Calculated properties

| crystal | space group | case | functional | mean atomic volume [A^3/atom] | experiment |
|---|---|---|---|---|---|
| TiO2 (titanium(IV) oxide) | P63/mmc | - | MACE-MPA-0 (machine-learned potential) | 24.9 | TiO2 (P42/mnm): volume 10.41 Å³/atom (diffraction) |
| Mg4HgS2Te3 | Cm | - | DFT (PBEsol) | 29.0 | - |
| SrAsH | R3m | -0.75% biaxial strain in the (0001) plane | PBEsol+D3 | 20.7 | - |
| BaLi2SiS3Se | P1 | - | DFT (r2SCAN) | 22.7 | - |
| Zr5SnN8 | F-43m | - | PET-OMAD-S (machine-learned potential) | 13.4 | - |
| Ni3Au6Sn2Bi | P3m1 | - | SevenNet-l3i5 (machine-learned potential) | 19.2 | - |
| Ag7Cu | P4/mmm | (110) biaxial strain, ε = +1% | GFN1-xTB (tight binding) | 18.4 | - |
| Cd3HgS2Se2 | R3m | - | PET-OMat-S (machine-learned potential) | 28.2 | - |
| Ni2Ag2In5Bi | P3m1 | under 1.5 GPa pressure | PET-OMat-S (machine-learned potential) | 21.3 | - |
| Mg5Pd4Fe | P4/mmm | - | DFT (r2SCAN) | 15.7 | - |
| InFeIr2 | P4/mmm | P4/mmm order with 33% unlike pairs | MACE-MPA-0 (machine-learned potential) | 15.5 | - |
| FeCoRuGe | P3m1 | P3m1 order with 67% unlike pairs | PET-OMat-S (machine-learned potential) | 12.7 | - |